zinc blende BN, -2.4% [001] uniaxial strain
functional: PET-MAD-S 1.6 (machine-learned potential)
average volume per atom: 5.8 Å³ per atom
experimental value: unstrained BN (F-43m): volume = 5.91 Å³/atom (diffraction)

VFeF6 (space group R-3)
functional: MACE-MPA-0 (machine-learned potential)
average volume per atom: 15.0 Å³ per atom